DFT results

Compound  Symmetry  Functional  ρ_calc [g/cm3]  Average nearest-neighbor distance [Å]  Unit-cell parameter a [Å]  c-axis lattice parameter [Å]  Average nearest-neighbor distance at the 4-coordinate La site [Å]  measured
La2SbO2  I4/mmm  r2SCAN  6.230  2.626  4.049  14.03  2.366  a = 4.067, c = 13.705 Å (anti-ThCr2Si2 type tetragonal, powder)